First-principles data

optB88-vdW gives orthorhombic intermetallic Sr$_{2}$CaIr (Pnma) a density of states within about 0.4 eV of the Fermi energy of 0.531 states/eV per atom.
DFT-PBEsol predicts that the Ti$_{\mathrm{Y}}$ defect in monoclinic intermetallic LaY$_{2}$Ni$_{4}$Zn$_{2}$ (C2/m) (site fraction 1/8) has a density of states within about 0.4 eV of the Fermi energy of 0.731 states/eV per atom.
DFT-PBEsol gives trigonal strontium magnesium sulfide Sr$_{2}$MgS$_{3}$ (P$\bar{3}$m1) a bulk modulus B of 59 GPa.
DFT-r2SCAN gives the rhombohedral intermetallic SrCa$_{2}$Zn$_{2}$Ga$_{2}$ (11$\bar{2}$0) surface (R$\bar{3}$m) (6.7 Å slab) a surface energy γ of 0.90 J/m^2.
DFT-r2SCAN gives a neutral Se vacancy (6-fold site) in In6Se3S2 (C2/m) (33-atom cell) an average outward displacement of the defect's nearest neighbors of -0.271 Å and a maximum change in position of a host atom of 1.059 Å.
optB88-vdW predicts that the Te$_{\mathrm{Bi}}^{0}$ defect (site 2 of 2) in tetragonal barium bismuth telluride Ba$_{8}$Bi$_{5}$Te (I$\bar{4}$) (28-atom host supercell, chemical potentials taken from the elemental phases) (remark: doubtful: it includes the strain energy of another functional's geometry) has an energy of formation of -1.90 eV.
DFT-HSE06 predicts that the V$_{\mathrm{Rh}}^{0}$ defect in tetragonal rhodium palladium antimonide Rh$_{2}$PdSb (I4/mmm) (simulation box of 32 atoms) has a density of states within about 0.4 eV of the Fermi energy of 0.575 states/eV per atom.
DFT-HSE06 predicts that a slab model of the (110) surface of scandium ruthenium silicide Sc$_{4}$Ru$_{3}$Si (~9 Å thick, indexed on the ordered crystal's axes, outermost Ru replaced by Ni) has a density of states within about 0.2 eV of the Fermi energy of 0.473 states/eV per atom.
rev-vdW-DF2 predicts that the Al$_{\mathrm{Sn}}$ defect in cotunnite-type SnCl$_{2}$ (Pnma) (site fraction 1/8) has a substitutional energy of 0.08 eV.
WC gives As substituting for Sb in BaSrAg2Sb2 (P-3m1) (1 in 8) (remark: doubtful: it includes the strain energy of another functional's geometry) a substitutional energy of -0.07 eV.
DFT-PBEsol predicts that MgRuIrGe (F-43m) has a density of states within about 0.4 eV of the Fermi energy of 0.461 states/eV per atom.
DFT-PBEsol predicts that the V$_{\mathrm{Zn}}^{0}$ defect in cubic intermetallic Ir$_{7}$Zn (Fm$\bar{3}$m) (supercell size: 32 atoms, chemical potential limit: Zn-rich) has an energy of formation of 2.09 eV.
DFT-r2SCAN predicts that trigonal intermetallic Au$_{3}$In$_{4}$Sn$_{2}$ (P$\bar{3}$m1) has an a-axis length of 4.715 Å and a unit cell dimension c of 11.32 Å.
DFT-r2SCAN gives the O$_{\mathrm{i}}^{0}$ defect in cubic intermetallic BaIr$_{2}$ (P4$_{3}$32) (simulation box of 24 atoms) a maximum change in position of a host atom of 0.129 Å.
DFT-HSE06 gives Mg2LaAu4Zn (R-3m) a density of states within about 0.2 eV of the Fermi energy of 0.415 states/eV per atom.
DFT-r2SCAN predicts that orthorhombic Ga$_{5}$Sb$_{2}$AsSe$_{3}$ (Pmm2) has a computed band gap of 0.60 eV.
DFT (LDA) gives a neutral Se-on-As antisite in a sheet of MnAsSe4 (36-atom cell) a density of states within about 0.4 eV of the Fermi energy of 0.349 states/eV per atom, a spin polarisation near the Fermi level of 2.16 %, a total magnetic moment per cell of 14.18 μ_B and a largest single-site spin moment (m$_{max}$) of 2.775 μ_B.
DFT-HSE06 predicts that Fe2CoNi5 (Cmmm) has a formation energy per atom of -0.24 eV per atom.
HISS predicts that the orthorhombic ZrTiAs$_{2}$Te$_{2}$ (100) surface (Imm2) (5.4 Å slab) (remark: doubtful: it includes the strain energy of another functional's geometry) has a surface energy γ of 0.88 J/m^2.
DFT-PBEsol predicts that triclinic copper vanadium oxide CuV$_{2}$O$_{6}$ (P$\bar{1}$) has an a-axis length of 3.587 Å, a cell parameter along the b axis of 4.967 Å, a unit cell dimension c of 6.729 Å, a D$_{calc}$ of 3.811 g/cc, a mean distance to the closest neighbouring atom of 1.731 Å and a minimum nearest-neighbour distance of 1.656 Å. When it is measured, a = 9.168, b = 3.543, c = 6.478 Å (triclinic, crystal structure determination, on the paper's own axes).
DFT-PBEsol gives orthorhombic chromium copper nitride Cr$_{2}$CuN (Pmmn) an a-axis length of 2.653 Å, a cell parameter along the b axis of 3.810 Å, a unit cell dimension c of 7.837 Å, a D$_{calc}$ of 7.611 g/cc, a mean distance to the closest neighbouring atom of 2.041 Å and a mean nearest-neighbour (NN) distance of nitrogen for a coordination number of 6 of 1.935 Å.
r2SCAN+rVV10 predicts that rhombohedral manganese palladium telluride MnPdTe$_{2}$ (R3m) has a V/N of 25.6 Å³/atom.
DFT-r2SCAN gives the V$_{\mathrm{Y}}^{0}$ defect (site 1 of 3) in monoclinic yttrium selenide Y$_{2}$Se$_{3}$ (C2/m) (simulation box of 30 atoms) an average outward displacement of the defect's nearest neighbors of 0.019 Å and a maximum change in position of a host atom of 0.094 Å.
DFT-r2SCAN predicts that the Si$_{\mathrm{Ga}}$ defect (site 1 of 3) in rhombohedral InGa$_{3}$As$_{3}$Sb (R3m) (site fraction 1/12) has a density of states within about 0.4 eV of the Fermi energy of 0.137 states/eV per atom.
DFT-HSE06 predicts that the Y$_{\mathrm{Au}}$ defect in A15 Ta$_{3}$Au (Pm$\bar{3}$n) (site fraction 1/8) has a substitutional energy of 2.28 eV.
SOGGA predicts that the N$_{\mathrm{O}}$ defect (next to 1 Al and 1 Mo) in trigonal strontium aluminum molybdenum oxide Sr$_{3}$Al$_{2}$MoO$_{9}$ (P$\bar{3}$m1) (doped with 11.1% nitrogen) (remark: doubtful: the moment doesn't fit the electron count, so bands are partly filled on this k-mesh) has a total magnetic moment per cell of 0.565 μ_B and a largest single-site spin moment (m$_{max}$) of 0.094 μ_B.
MS2 gives InAl4P2Sb3 (Cm) (remark: doubtful: it includes the strain energy of another functional's geometry) a formation energy per atom of -0.33 eV per atom.
DFT-PBEsol predicts that orthorhombic manganese iron boride MnFeB$_{2}$ (Amm2) has a Poisson's ratio (Hill) of 0.242, an isotropic aggregate V$_{P}$ of 8.778 km s⁻¹, a v$_{t}$ (polycrystal) of 5.120 km s⁻¹ and an elastic-constant Debye temperature T$_{D}$ of 848.3 K.
DFT-r2SCAN predicts that a slab model of the (110) surface of intermetallic Rh$_{5}$Ni (~8 Å thick ({100} of the parent cubic lattice), outermost Ni replaced by Pd) has a computed band gap of 0.00 eV.
HISS gives the Se$_{\mathrm{As}}^{0}$ defect in monoclinic Y$_{6}$SiAs$_{2}$Se$_{3}$ (C2/m) (simulation box of 36 atoms) a density of states within about 0.4 eV of the Fermi energy of 0.252 states/eV per atom.
r2SCAN+D3(BJ) gives Sb substituting for Bi (3-fold site) in BiAt (C2/m) (1 in 12) a substitutional energy of 0.05 eV.
r2SCAN+SOC predicts that tetragonal LaRu$_{2}$Si$_{2}$N (I4/mmm) has a density of states within about 0.4 eV of the Fermi energy of 0.320 states/eV per atom.